DFT results

Crystal & Space group & System & measured & Functional & Remark & Result \\
\hline
cadmium diarsenide (CdAs$_{2}$) & P2$_{1}$/c & (010) slab, 8.0 Å film & - & r²SCAN & - & specific surface energy 0.44 J m⁻² \\
Hf2Ti2VSe10 & C2/m & - & - & PBEsol+DMFT & - & maximum PM-phase persistent d-shell moment 1.267 Bohr magnetons; largest instantaneous d-electron local moment 2.074 Bohr magnetons; quasiparticle mass enhancement 1.775 \\
La$_{2}$Rh$_{4}$InSn$_{3}$ & P$\bar{4}$m2 & neutral antisite In on the Sn sublattice (In$_\text{Sn}$) (5-fold site), 30-atom cell & - & rev-vdW-DF2 & - & electronic DOS in a window of about ±0.4 eV centered on the Fermi energy 0.708 states/eV per atom \\
NpSeO5 & P21/m & sheet, 1 layer & - & r2SCAN+D3(BJ) & doubtful & cleavage energy 0.41 J m⁻² \\
NaSr2Ta3O9 & P-3m1 & neutral Ta vacancy (site 2 of 2), 30-atom cell, from the pure elements & - & PBEsol & doubtful & formation energy 5.69 eV \\
RuCu$_{6}$Ni$_{2}$ & Immm & - & - & r²SCAN & - & Cu–neighbour distance averaged over the 12 closest atoms 2.540 angstrom \\
cerium disilicide (CeSi$_{2}$) & I4$_{1}$/amd & (110) slab, 8.6 Å film & bulk CeSi2 (I41/amd): band gap = 0 eV (a metal, no gap) & r2SCAN+SOC & - & calculated bandgap 0.00 eV \\
InZnVF$_{6}$ & P312 & - & - & PET-OMat-S (machine-learned potential) & - & stiffness matrix element C44 10.33 GPa; VRH Poisson's ratio 0.336; longitudinal sound speed in the polycrystalline material 3.633 km s⁻¹; transverse acoustic velocity v$_{T}$ in polycrystalline form 1.805 km s⁻¹; elastic Debye temperature θ$_{D}$ 233.8 K \\